Q: What does DFT-r2SCAN give for lithium iron silicate (Li₂FeSiO₄) [Pmn2₁, No. 31]?
A: The formation energy per atom is -2.37 eV atom⁻¹.

Q: What does DFT-r2SCAN give for P4 Pd3 Pr2 [P-4m2, No. 115]?
A: The D_calc is 7.20 g cm⁻³, the energy above the convex hull of competing phases is 24 meV/atom and the DOS at E_F is 0.31 per eV per atom.

Task: estimate the DFT-r2SCAN result for Mn1 Mo1 P1 [Pnma, No. 62].
Answer: net magnetic moment μ 0.00 μB/atom

Task: estimate the DFT-r2SCAN result for Fe1 Mn3(110) surface [Immm, No. 71].
Answer: specific surface energy 2.14 J/m²

Q: What does r2SCAN+rVV10 give for Cd4 Se5 Zn1(11-20) surface [R3m, No. 160]?
A: The valence band maximum below the vacuum level is 5.96 eV.

Q: What does DFT-HSE06 give for Al1 Cd1 Sb1 Te1 [R3m, No. 160]?
A: The calculated E_g (direct) is 1.70 eV and the calculated band-gap energy (incl. SOC) is 1.45 eV.

Task: estimate the r2SCAN+U result for Li8Mn5O10 [P1].
Answer: shear modulus μ 54 GPa and Young's modulus (Y) 135 GPa

Task: estimate the DFT-r2SCAN result for Ba1 Be2 O8 P2 [P-3m1, No. 164].
Answer: bulk modulus K 96 GPa

Q: What does the relaxation of a second structure type (r2SCAN) give for Bi1 Co1 Ti1 [F-43m, No. 216]?
A: The DFT energy gap difference (PbFCl-type minus starting phase) is -1.01 eV and the relative volume change on going to the PbFCl-type phase is 3.7 %.

Q: What does DFT-r2SCAN give for bromapatite (Ca₅(PO₄)₃Br)?
A: The net magnetic moment μ is 0.00 μB/atom.

Task: estimate the DFT-r2SCAN result for Ga4SnS7 [Pmn21].
Answer: calculated E_gap 2.78 eV
Experiment gives Ga4SnS7 (Pc) a band gap of 3.1 eV.

Q: What does DFT-r2SCAN give for Ge3 Mn5 [P6₃/mcm, No. 193]?
A: The shear modulus μ is 61 GPa and the Young's modulus (Y) is 153 GPa.